Relaxed structures from a DFT study of In on Mo's site in MoTe2 (P63/mmc)

They can include metastable forms and reference structures, such as a clean host or a free molecule. Learned potentials proposed many of the starting structures, and made any amorphous part.

A periodic cell (InMo17Te36, charge +1, atomic moments summing to 1.6 μB), relaxed in r2SCAN+rVV10 with forces of up to 0.12 eV/Å left:
54
Lattice="10.6266 0 0 5.3133 9.2029 0 0 0 14.1809" pbc="T T T"
Te 8.905 7.187 1.619
Te 1.934 0.821 1.679
Te 5.335 0.998 1.669
Te 7.093 4.088 1.747
Te 10.537 4.341 1.674
Te 5.316 7.155 1.741
Te 12.388 7.197 1.673
Te 8.84 1.008 1.847
Te 3.509 4.072 1.813
Mo 3.666 1.939 3.547
Mo 6.955 2.045 3.546
In 10.998 2.272 3.546
Mo 5.36 5.137 3.546
Mo 8.732 5.33 3.549
Mo 12.369 5.278 3.545
Mo 7.205 7.965 3.542
Mo 14.115 8.061 3.547
Mo 10.635 8.192 3.546
Te 8.839 1.006 5.248
Te 3.509 4.072 5.279
Te 7.092 4.088 5.346
Te 5.318 7.155 5.349
Te 1.935 0.819 5.412
Te 5.336 0.997 5.424
Te 10.537 4.34 5.418
Te 12.387 7.195 5.419
Te 8.901 7.19 5.473
Te 3.549 2.05 8.841
Te 7.095 2.047 8.84
Te 10.635 2.05 8.835
Te 5.312 5.112 8.836
Te 8.853 5.115 8.848
Te 12.406 5.116 8.839
Te 7.084 8.178 8.85
Te 14.176 8.189 8.838
Te 10.634 8.187 8.853
Mo 1.781 1.031 10.634
Mo 5.325 1.037 10.634
Mo 8.871 1.032 10.633
Mo 3.551 4.096 10.633
Mo 7.086 4.095 10.634
Mo 10.637 4.098 10.633
Mo 5.317 7.158 10.633
Mo 8.861 7.163 10.634
Mo 12.415 7.163 10.633
Te 3.548 2.05 12.428
Te 7.096 2.046 12.429
Te 10.635 2.05 12.431
Te 5.313 5.111 12.431
Te 8.853 5.114 12.418
Te 12.406 5.116 12.426
Te 7.084 8.178 12.42
Te 10.636 8.183 12.416
Te 14.176 8.187 12.426

A periodic cell (InMo17Te36, charge +2, atomic moments summing to 0.9 μB), relaxed in r2SCAN+rVV10 with forces of up to 0.10 eV/Å left:
54
Lattice="10.6266 0 0 5.3133 9.2029 0 0 0 14.1809" pbc="T T T"
Te 5.332 0.992 1.638
Te 8.914 7.196 1.63
Te 12.376 7.188 1.645
Te 1.937 0.803 1.667
Te 7.086 4.094 1.739
Te 10.52 4.35 1.658
Te 5.321 7.146 1.732
Te 3.508 4.072 1.823
Te 8.851 1.011 1.976
Mo 3.679 1.921 3.546
In 11.159 2.367 3.541
Mo 5.365 5.138 3.549
Mo 8.732 5.325 3.548
Mo 12.357 5.294 3.549
Mo 7.202 7.968 3.545
Mo 14.105 8.002 3.545
Mo 10.66 8.208 3.547
Mo 6.897 2.068 3.553
Te 8.845 1.018 5.124
Te 3.507 4.071 5.273
Te 1.93 0.802 5.421
Te 7.087 4.097 5.361
Te 10.524 4.346 5.433
Te 5.32 7.147 5.361
Te 12.38 7.194 5.449
Te 5.319 0.989 5.458
Te 8.915 7.193 5.464
Te 7.095 2.045 8.838
Te 10.626 2.047 8.831
Te 3.545 2.051 8.844
Te 5.309 5.112 8.832
Te 12.404 5.115 8.841
Te 14.174 8.192 8.835
Te 8.847 5.114 8.851
Te 7.079 8.175 8.851
Te 10.63 8.186 8.854
Mo 1.77 1.034 10.633
Mo 5.328 1.035 10.632
Mo 8.867 1.029 10.632
Mo 3.552 4.097 10.632
Mo 7.08 4.093 10.633
Mo 10.635 4.088 10.631
Mo 5.313 7.155 10.631
Mo 8.859 7.162 10.633
Mo 12.414 7.167 10.633
Te 3.547 2.049 12.423
Te 7.098 2.044 12.429
Te 10.627 2.044 12.433
Te 5.311 5.109 12.433
Te 8.848 5.11 12.415
Te 12.405 5.112 12.421
Te 7.08 8.172 12.415
Te 10.633 8.18 12.413
Te 14.175 8.188 12.426

A periodic cell (InMo17Te36, charge -3), relaxed in HSE06:
54
Lattice="10.6266 0 0 5.3133 9.2029 0 0 0 14.1809" pbc="T T T"
Te 1.886 0.894 1.731
Te 5.316 0.98 1.673
Te 10.579 4.269 1.727
Te 8.886 7.184 1.687
Te 12.362 7.193 1.677
Te 8.728 0.942 1.757
Te 7.088 4.078 1.823
Te 5.301 7.158 1.821
Te 3.468 4.049 1.855
Mo 6.91 1.96 3.549
Mo 3.689 1.899 3.551
In 10.676 2.093 3.551
Mo 5.292 5.1 3.551
Mo 8.829 5.297 3.551
Mo 12.343 5.316 3.551
Mo 7.217 8.063 3.551
Mo 14.018 8.066 3.554
Mo 10.634 8.191 3.551
Te 3.467 4.05 5.247
Te 8.729 0.942 5.345
Te 7.088 4.076 5.276
Te 5.303 7.157 5.286
Te 1.887 0.895 5.37
Te 5.32 0.98 5.428
Te 10.578 4.267 5.376
Te 8.887 7.184 5.416
Te 12.359 7.19 5.427
Te 3.541 2.045 8.859
Te 7.087 2.044 8.86
Te 10.626 2.046 8.871
Te 5.31 5.111 8.863
Te 8.852 5.112 8.86
Te 12.397 5.111 8.858
Te 7.08 8.177 8.858
Te 10.625 8.181 8.874
Te 14.17 8.183 8.856
Mo 1.784 1.018 10.638
Mo 5.316 1.036 10.641
Mo 8.85 1.02 10.64
Mo 3.538 4.088 10.64
Mo 7.089 4.089 10.64
Mo 10.628 4.106 10.642
Mo 5.314 7.163 10.64
Mo 8.848 7.155 10.64
Mo 12.41 7.156 10.639
Te 3.539 2.044 12.422
Te 7.088 2.043 12.423
Te 10.627 2.045 12.409
Te 5.311 5.11 12.417
Te 8.85 5.111 12.421
Te 12.399 5.111 12.42
Te 7.082 8.179 12.42
Te 10.627 8.178 12.405
Te 14.17 8.182 12.42

A periodic cell (InMo17Te36, charge -1), relaxed in HSE06 with forces of up to 0.13 eV/Å left:
54
Lattice="10.6266 0 0 5.3133 9.2029 0 0 0 14.1809" pbc="T T T"
Te 1.923 0.891 1.72
Te 8.734 0.949 1.744
Te 5.334 0.985 1.667
Te 10.594 4.304 1.721
Te 8.897 7.191 1.671
Te 12.378 7.203 1.669
Te 3.495 4.063 1.829
Te 7.097 4.076 1.802
Te 5.308 7.165 1.795
Mo 3.718 1.924 3.542
Mo 6.939 1.975 3.542
In 10.732 2.121 3.541
Mo 5.309 5.109 3.542
Mo 8.818 5.305 3.542
Mo 12.387 5.329 3.542
Mo 7.212 8.055 3.541
Mo 14.047 8.085 3.542
Mo 10.64 8.193 3.542
Te 8.734 0.951 5.34
Te 3.494 4.063 5.254
Te 7.097 4.076 5.281
Te 5.309 7.165 5.289
Te 1.922 0.892 5.36
Te 5.335 0.984 5.417
Te 10.595 4.303 5.364
Te 8.897 7.191 5.412
Te 12.378 7.202 5.415
Te 3.54 2.045 8.859
Te 7.083 2.044 8.858
Te 10.625 2.045 8.862
Te 5.31 5.11 8.857
Te 8.85 5.111 8.858
Te 12.397 5.11 8.857
Te 7.079 8.177 8.859
Te 10.623 8.181 8.869
Te 14.169 8.181 8.857
Mo 1.777 1.022 10.632
Mo 5.315 1.032 10.634
Mo 8.854 1.023 10.632
Mo 3.542 4.091 10.632
Mo 7.084 4.091 10.632
Mo 10.628 4.099 10.633
Mo 5.313 7.158 10.633
Mo 8.851 7.157 10.632
Mo 12.406 7.157 10.631
Te 3.539 2.045 12.408
Te 7.085 2.043 12.408
Te 10.625 2.045 12.403
Te 5.31 5.109 12.408
Te 8.85 5.11 12.405
Te 12.398 5.111 12.405
Te 7.08 8.177 12.406
Te 10.625 8.177 12.396
Te 14.168 8.18 12.406

A periodic cell (InMo17Te36, charge -3), relaxed in DD-RSH-CAM:
54
Lattice="10.6266 0 0 5.3133 9.2029 0 0 0 14.1809" pbc="T T T"
Te 1.888 0.891 1.717
Te 8.728 0.942 1.746
Te 5.317 0.979 1.667
Te 10.577 4.273 1.714
Te 8.888 7.185 1.68
Te 12.362 7.194 1.671
Te 7.088 4.077 1.819
Te 5.301 7.158 1.816
Te 3.467 4.048 1.853
Mo 6.913 1.957 3.548
Mo 3.685 1.896 3.551
In 10.679 2.095 3.551
Mo 5.293 5.1 3.551
Mo 8.831 5.299 3.551
Mo 12.34 5.316 3.551
Mo 7.219 8.064 3.551
Mo 14.016 8.07 3.554
Mo 10.635 8.192 3.551
Te 3.466 4.049 5.249
Te 7.088 4.075 5.279
Te 5.302 7.157 5.29
Te 1.889 0.892 5.383
Te 8.729 0.942 5.357
Te 5.321 0.98 5.434
Te 10.576 4.271 5.39
Te 8.888 7.185 5.423
Te 12.359 7.191 5.433
Te 3.54 2.045 8.855
Te 7.087 2.044 8.856
Te 10.626 2.046 8.868
Te 5.31 5.11 8.859
Te 8.852 5.112 8.856
Te 12.396 5.111 8.854
Te 7.08 8.177 8.854
Te 10.625 8.181 8.871
Te 14.169 8.183 8.852
Mo 1.784 1.018 10.638
Mo 5.316 1.037 10.641
Mo 8.85 1.02 10.64
Mo 3.538 4.088 10.64
Mo 7.089 4.089 10.64
Mo 10.628 4.107 10.642
Mo 5.314 7.163 10.64
Mo 8.847 7.155 10.64
Mo 12.411 7.155 10.639
Te 3.539 2.043 12.427
Te 7.088 2.043 12.428
Te 10.627 2.044 12.412
Te 5.31 5.109 12.421
Te 8.85 5.111 12.425
Te 12.399 5.111 12.424
Te 7.081 8.178 12.425
Te 10.626 8.178 12.409
Te 14.17 8.182 12.424

A periodic cell (InMo17Te36, charge -1), relaxed in DD-RSH-CAM with forces of up to 0.13 eV/Å left:
54
Lattice="10.6266 0 0 5.3133 9.2029 0 0 0 14.1809" pbc="T T T"
Te 1.925 0.884 1.706
Te 5.333 0.988 1.665
Te 8.738 0.951 1.734
Te 10.588 4.308 1.708
Te 8.899 7.192 1.665
Te 12.379 7.202 1.666
Te 3.494 4.062 1.825
Te 7.098 4.077 1.798
Te 5.309 7.165 1.792
Mo 3.708 1.924 3.542
Mo 6.944 1.975 3.542
In 10.742 2.126 3.541
Mo 5.31 5.109 3.542
Mo 8.818 5.305 3.543
Mo 12.383 5.321 3.542
Mo 7.215 8.056 3.541
Mo 14.048 8.089 3.542
Mo 10.641 8.194 3.542
Te 8.738 0.953 5.35
Te 3.494 4.063 5.259
Te 7.098 4.077 5.285
Te 5.31 7.165 5.292
Te 1.923 0.884 5.374
Te 5.334 0.987 5.419
Te 10.589 4.308 5.377
Te 8.899 7.192 5.418
Te 12.379 7.2 5.417
Te 3.54 2.045 8.855
Te 7.083 2.043 8.854
Te 10.625 2.045 8.858
Te 5.309 5.11 8.853
Te 8.849 5.111 8.854
Te 12.397 5.11 8.852
Te 7.078 8.177 8.856
Te 10.623 8.181 8.865
Te 14.168 8.181 8.852
Mo 1.778 1.022 10.632
Mo 5.315 1.032 10.634
Mo 8.854 1.023 10.632
Mo 3.542 4.091 10.632
Mo 7.084 4.091 10.632
Mo 10.628 4.1 10.632
Mo 5.313 7.158 10.633
Mo 8.85 7.156 10.632
Mo 12.406 7.157 10.631
Te 3.539 2.045 12.412
Te 7.085 2.043 12.413
Te 10.625 2.045 12.406
Te 5.31 5.109 12.412
Te 8.849 5.109 12.409
Te 12.398 5.111 12.409
Te 7.079 8.176 12.41
Te 10.625 8.176 12.399
Te 14.168 8.179 12.41

A periodic cell (InMo17Te36, charge +1), relaxed in DD-RSH-CAM with forces of up to 0.11 eV/Å left:
54
Lattice="10.6266 0 0 5.3133 9.2029 0 0 0 14.1809" pbc="T T T"
Te 5.321 0.979 1.639
Te 8.913 7.194 1.648
Te 12.363 7.195 1.65
Te 1.94 0.784 1.674
Te 10.505 4.363 1.667
Te 3.503 4.072 1.849
Te 7.083 4.093 1.763
Te 5.318 7.143 1.758
Te 8.869 1.025 2.039
Mo 3.689 1.897 3.544
Mo 6.885 2.049 3.545
In 11.292 2.44 3.544
Mo 5.359 5.134 3.545
Mo 8.754 5.331 3.547
Mo 12.337 5.313 3.546
Mo 7.218 7.981 3.543
Mo 14.084 8 3.546
Mo 10.642 8.199 3.545
Te 8.866 1.027 5.052
Te 3.503 4.071 5.241
Te 7.084 4.092 5.327
Te 5.318 7.142 5.332
Te 1.94 0.783 5.413
Te 5.319 0.977 5.449
Te 10.507 4.361 5.424
Te 8.912 7.195 5.442
Te 12.365 7.195 5.442
Te 3.543 2.049 8.862
Te 7.091 2.043 8.86
Te 10.626 2.046 8.855
Te 5.308 5.11 8.852
Te 8.847 5.112 8.868
Te 12.401 5.112 8.859
Te 7.077 8.174 8.868
Te 10.628 8.184 8.869
Te 14.172 8.188 8.857
Mo 1.772 1.03 10.635
Mo 5.321 1.032 10.635
Mo 8.866 1.03 10.634
Mo 3.548 4.095 10.635
Mo 7.079 4.091 10.635
Mo 10.633 4.091 10.634
Mo 5.311 7.154 10.634
Mo 8.858 7.162 10.634
Mo 12.408 7.163 10.634
Te 3.543 2.047 12.409
Te 7.093 2.042 12.412
Te 10.627 2.045 12.414
Te 5.309 5.109 12.417
Te 8.847 5.11 12.4
Te 12.402 5.112 12.408
Te 7.079 8.173 12.401
Te 10.63 8.179 12.4
Te 14.171 8.187 12.409

A periodic cell (InMo17Te36, net moment 1 μB), relaxed in DD-RSH-CAM:
54
Lattice="10.6266 0 0 5.3133 9.2029 0 0 0 14.1809" pbc="T T T"
Te 5.346 0.979 1.637
Te 12.385 7.209 1.649
Te 1.943 0.85 1.697
Te 10.562 4.346 1.696
Te 8.918 7.209 1.665
Te 8.771 0.97 1.836
Te 3.491 4.062 1.84
Te 7.099 4.085 1.793
Te 5.322 7.149 1.779
Mo 3.723 1.906 3.545
Mo 6.915 1.993 3.544
In 10.918 2.228 3.543
Mo 5.323 5.114 3.545
Mo 8.807 5.324 3.546
Mo 12.371 5.334 3.546
Mo 7.214 8.04 3.544
Mo 14.07 8.053 3.545
Mo 10.673 8.212 3.545
Te 8.776 0.975 5.247
Te 3.492 4.062 5.25
Te 7.1 4.083 5.296
Te 5.322 7.149 5.31
Te 1.942 0.849 5.391
Te 10.564 4.345 5.394
Te 8.918 7.209 5.424
Te 12.387 7.21 5.441
Te 5.348 0.978 5.452
Te 7.095 2.05 8.861
Te 3.55 2.05 8.861
Te 10.636 2.052 8.858
Te 5.317 5.114 8.853
Te 8.856 5.116 8.862
Te 12.407 5.116 8.858
Te 7.086 8.18 8.863
Te 10.633 8.185 8.869
Te 14.18 8.189 8.859
Mo 1.783 1.03 10.635
Mo 5.327 1.034 10.636
Mo 8.871 1.034 10.635
Mo 3.554 4.099 10.635
Mo 7.088 4.098 10.635
Mo 10.637 4.101 10.635
Mo 5.322 7.158 10.635
Mo 8.862 7.164 10.635
Mo 12.414 7.165 10.634
Te 3.549 2.05 12.411
Te 7.097 2.049 12.412
Te 10.636 2.051 12.412
Te 5.317 5.113 12.418
Te 8.855 5.116 12.408
Te 12.408 5.117 12.41
Te 7.087 8.18 12.408
Te 10.635 8.181 12.402
Te 14.179 8.187 12.409
